Simulation summary

LaMgGa in Imma, no spin | r2SCAN | shear modulus 34.5 GPa | Young's modulus 85.2 GPa
NbKrBr5 in P-1, no spin | r2SCAN+rVV10 | shear modulus 5 GPa | Young's modulus 13 GPa
silver mercury tin selenide Ag2HgSnSe4 in Pc, monoclinic | r2SCAN+rVV10 | shear modulus 11 GPa | Young's modulus 30 GPa
chromium niobate in I41md, tetragonal | r2SCAN+U | shear modulus 107 GPa | Young's modulus 277 GPa [expt.: CrNbO4 (alloy, P42/mnm): shear modulus = 100 GPa, Young's modulus = 253 GPa]
AgBaCuO4 in C2/m | r2SCAN | shear modulus 28 GPa | Young's modulus 72 GPa
BaCoN in P63/mmc | r2SCAN+rVV10 | shear modulus 25 GPa | Young's modulus 67 GPa
Th6InAlC2 in Fm-3m | r2SCAN | shear modulus 54.9 GPa | Young's modulus 137 GPa
calcium peroxide in C2/c, monoclinic | r2SCAN+rVV10 | shear modulus 56 GPa | Young's modulus 144 GPa
titanium zinc carbide Ti3ZnC2 in P63/mmc, hexagonal | r2SCAN | shear modulus 100 GPa | Young's modulus 246 GPa
KLi2BAs2 in I4/mmm, tetragonal | r2SCAN | shear modulus 9 GPa | Young's modulus 24 GPa
ReBe22 intermetallic in Fd-3m, cubic | r2SCAN | shear modulus 163 GPa | Young's modulus 353 GPa
zinc thorium selenide Zn2ThSe4 in Cccm, orthorhombic | r2SCAN+rVV10 | shear modulus 35 GPa | Young's modulus 90 GPa